Computed values

SevenNet-l3i5 (machine-learned potential) run on GdTaSbO [P4/nmm] finished: volume = 20.4 Å³/atom
PET-MAD-S 1.6 (machine-learned potential) run on Mg2Hg2Te3Se [Fmm2] finished: volume = 32.9 Å³/atom
r2SCAN run on rhombohedral AlGa3B3N7 [R3m, #160] finished: volume = 8.9 Å³/atom
PET-OMAD-S (machine-learned potential) run on MgPtSn [F-43m] finished: volume = 20.6 Å³/atom
PET-OMat-S (machine-learned potential) run on Zr2RuSi2 [P4/mbm] finished: volume = 16.8 Å³/atom
HSE12 run on Rh5Mg [Cmmm] finished: volume = 13.8 Å³/atom
SevenNet-l3i5 (machine-learned potential) run on K2NiF4-type MnSr2O4 (remark: not the ground state) finished: volume = 13.4 Å³/atom; vs lab value: volume 12.80 Å³/atom (diffraction)
optB86b-vdW run on tetragonal AgCsI2 [P4/nmm, #129] finished: volume = 41.3 Å³/atom
r2SCAN run on cubic GaNiFeMn [F-43m, #216] finished: volume = 11.7 Å³/atom
PBEsol run on rhombohedral Ta2SiC [R-3m, #166] finished: volume = 13.8 Å³/atom
PBEsol run on tetragonal TiHf3CN3 [P4/mmm, #123] finished: volume = 11.1 Å³/atom
PBEsol run on orthorhombic W5HfTa2 [Pmm2, #25] finished: volume = 16.9 Å³/atom
Hartree-Fock run on trigonal AlGa2BAs4 [P3m1, #156] finished: volume = 21.4 Å³/atom
HSE06 run on SrAuPdSi2 [I-4m2] finished: volume = 19.1 Å³/atom
r2SCAN run on orthorhombic PbHg4Se4Te [Imm2, #44] finished: volume = 32.6 Å³/atom
HSE06 run on orthorhombic Hg3CdTe4 [Amm2, #38] finished: volume = 35.2 Å³/atom
r2SCAN run on orthorhombic AgPtCa6 [Amm2, #38], uniaxially strained by +2.25% along [010] finished: volume = 32.5 Å³/atom
LDA run on hexagonal ScRbO2 [P6_3/mmc, #194], under 3 GPa pressure finished: volume = 13.5 Å³/atom; vs lab value: ScRbO2 (P63/mmc) at ambient pressure: volume 14.63 Å³/atom (diffraction)
r2SCAN run on tetragonal NiVCaAs2 [I-4m2, #119] finished: volume = 18.4 Å³/atom
HSE03 run on monoclinic Sn2GePb5 [Pm, #6], biaxially strained by +1.5% in the (001) plane finished: volume = 38.7 Å³/atom
r2SCAN run on KScZr2O6 [Imm2] finished: volume = 13.0 Å³/atom
r²SCAN+D3(BJ) run on triclinic Te2O3F2 [P-1, #2], biaxially strained by +2% in the (001) plane finished: volume = 14.9 Å³/atom
r2SCAN run on KScO2 [P4/nmm] finished: volume = 16.6 Å³/atom
HISS run on chalcopyrite-type zinc tin antimonide, uniaxially strained by -3% along [110] finished: volume = 30.6 Å³/atom